{"compound": "GeNi2PtTi2", "space_group": "No. 31", "method": "r2SCAN", "density of states N(E) averaged over approximately EF ± 0.4 eV [states/eV per atom]": 0.755}
{"compound": "Ga2O4Zn", "space_group": "No. 141", "method": "PBEsol", "lattice parameter a [angstrom]": 5.906, "cell length c [angstrom]": 8.349}
{"compound": "(11-20) ordered Cd0.5Zn0.5S surface", "space_group": "No. 160", "system": "film thickness 8.0 Å", "method": "PBE", "nearest-neighbor distance averaged over all atoms [angstrom]": 2.359, "slab thickness between the outermost nuclei [angstrom]": 6.642, "separation of the closest pair of atoms [angstrom]": 2.283}
{"compound": "CGePbTe", "space_group": "No. 156", "method": "rev-vdW-DF2", "volume per atom [Å^3/atom]": 21.7}
{"compound": "Hf2Ti4C3N3", "space_group": "Cm", "system": "Fe substituting for Ti (site 1 of 4), 25% Fe", "method": "r2SCAN+rVV10", "density of states N(E) averaged over approximately EF ± 0.4 eV [states/eV per atom]": 0.291}
{"compound": "ordered Mg0.5Zn0.5O", "space_group": "No. 31", "system": "neutral zinc vacancy, in-plane biaxial strain of +2%, (001) orientation (parent hexagonal {0001}), 32-atom simulation cell", "method": "PBEsol", "total magnetization of the cell [μB]": 2, "highest spin magnetic moment among all atomic sites [μB]": 0.279}
{"compound": "NaCl-type SbSn", "method": "PBEsol", "volume per atom [Å^3/atom]": 28.2, "measured": "volume 28.79 Å³/atom (diffraction)"}
{"compound": "VGe3", "space_group": "Pm-3n", "system": "neutral Ge vacancy, 32-atom cell, Ge-rich", "method": "LDA", "remark": "doubtful: it includes the strain energy of another functional's geometry", "defect formation energy [eV]": -0.38}
{"compound": "BaZrO3", "space_group": "I4/mcm", "method": "MACE-MPA-0+D3(BJ) (machine-learned potential)", "enthalpy of formation [eV per atom]": -3.47, "measured": "BaZrO3 (cubic perovskite, Pm-3m): formation enthalpy -1780 kJ/mol, or -3.68 eV/atom (powder, 298.15 K, emf third-law analysis combined with binary oxide data)"}
{"compound": "(110) LuNbO4 surface", "space_group": "No. 141", "system": "film thickness 7.6 Å", "method": "PBEsol", "calculated bandgap energy [eV]": 3.59}
{"compound": "AuNaTe", "space_group": "No. 194", "system": "iodine substitutional on tellurium, 1-in-8 replacement", "method": "MACE-MPA-0 (machine-learned potential)", "substitutional energy [eV]": -0.03}
{"compound": "CuIn4MgS8", "space_group": "No. 216", "method": "PBE", "remark": "doubtful", "density of states N(E) averaged over approximately EF ± 0.4 eV [states/eV per atom]": 0.315}